* orthorhombic HfPd (space group Cmcm, no. 63): HSE frequency of the lowest Γ-point optical mode (negative values denote imaginary frequencies) 89.38 cm-1
* V5Pt (space group Cmmm), on the lattice of V5Ni: HSE (remark: without LO-TO splitting) top zone-centre optical mode 345 cm-1
* In2Al2PAs3 (space group P3m1), -2.4% biaxial strain in the (10-10) plane: PET-MAD-S 1.6 (machine-learned potential) frequency of the lowest Γ-point optical mode (negative values denote imaginary frequencies) 40.46 cm-1
* orthorhombic SnTe2 (tin ditelluride) (space group Pnnm, no. 58): r²SCAN electronic DOS in a window of about ±0.2 eV centered on the Fermi energy 0.246 states/eV per atom, direction-averaged Drude plasma frequency 1.620 eV, ρ × λ (directional average) 83.47 10⁻¹⁶ Ω m²
* hexagonal GaLiSi (space group P63/mmc, no. 194): DFT-LDA (remark: doubtful: it includes the strain energy of another functional's geometry) ΔH_f -0.08 eV per atom
* tetragonal CsF5Pb2 (space group I4/mmm, no. 139), -1.6% uniaxial strain along [100]: r²SCAN average volume per atom 19.2 Å^3/atom
* tetragonal BaBiLi2P (space group I4mm, no. 107): PET-MAD-S 1.6 (machine-learned potential) frequency of the lowest Γ-point optical mode (negative values denote imaginary frequencies) 77.44 cm-1
* Cs3RbC4N4 (space group Fmm2): HSE ρ_calc 2.662 g/cc, mean distance to the closest neighbouring atom 1.839 angstrom, a-axis length 9.536 angstrom, lattice constant b 13.78 angstrom, c lattice constant 11.17 angstrom, average distance from Rb to its 8 nearest neighbors 3.274 angstrom
* cubic Sc2Se4Sn (space group Fd-3m, no. 227): r²SCAN ρ_calc 4.508 g/cc, mean distance to the closest neighbouring atom 2.741 angstrom, a-axis length 11.56 angstrom, mean Sn-site bond distance (CN = 4) 2.797 angstrom
* triclinic CsS3Si (space group P-1, no. 2): GGA-PBEsol average volume per atom 27.4 Å^3/atom
* hexagonal GaPdSr (space group P-6m2, no. 187): vdW-DF3-opt1 (remark: doubtful) average v_F 5.251 10⁵ m/s
* cubic AuNiTe (space group F-43m, no. 216): r²SCAN (remark: without LO-TO splitting) top zone-centre optical mode 172 cm-1
* WO3 (space group Pbcm): HISS average volume per atom 13.6 Å^3/atom; vs measured: WO3 (P21/c): volume = 13.22 Å³/atom (diffraction)
* trigonal CdCl6CsGa (space group P312, no. 149): GGA-PBEsol stiffness matrix element C33 20.99 GPa, stiffness matrix element C44 6.39 GPa, Poisson's ratio (Voigt–Reuss–Hill average) 0.336, polycrystalline longitudinal sound velocity 2.944 km/s, polycrystalline transverse sound velocity 1.464 km/s, elastic Debye temperature θ_D 155.2 K
* tetragonal AuCuGe2La (space group I-4m2, no. 119): r²SCAN ΔH_f -0.62 eV per atom
* YPd2Al3 (space group P6/mmm): PET-OMat-S (machine-learned potential) average volume per atom 17.7 Å^3/atom
* monoclinic Ag2CuNi9 (space group C2/m, no. 12): GGA-PBEsol (remark: doubtful: it relaxed to a cell whose proportions differ from the given one's by over 8%) electronic DOS in a window of about ±0.4 eV centered on the Fermi energy 1.305 states/eV per atom, spin polarisation in the vicinity of the Fermi level -61.05 %, isotropic shear modulus μ (Hill approximation) 74.76 GPa, Young's modulus (Voigt–Reuss–Hill average) 198.9 GPa, highest zone-center phonon frequency of the computed cell 294.4 cm-1, largest single-site spin moment (m_max) 0.689 Bohr magnetons
* monoclinic Ca2N6SrZr3 (space group C2/m, no. 12): HSE average volume per atom 13.6 Å^3/atom
* hexagonal IrLu (space group P63/mmc, no. 194), -2.4% uniaxial strain along [0001]: GGA-PBEsol calculated E_gap 0.00 eV
* SnSi7 (space group Cm): r²SCAN average volume per atom 21.7 Å^3/atom
* tetragonal Cd2HfZn3 (space group P4/mmm, no. 123): PET-OMAD-S (machine-learned potential) frequency of the lowest Γ-point optical mode (negative values denote imaginary frequencies) 59.36 cm-1
* D019 InTi3 (space group P63/mmc, no. 194): vdW-DF-cx electronic DOS in a window of about ±0.2 eV centered on the Fermi energy 0.954 states/eV per atom
* hexagonal AsSc2 (space group P-62m, no. 189): optB88-vdW average volume per atom 19.9 Å^3/atom
* rhombohedral Fe2ILiO6 (space group R3, no. 146): HSE calculated E_g (direct) 3.151 eV, largest single-site spin moment (m_max) 4.079 Bohr magnetons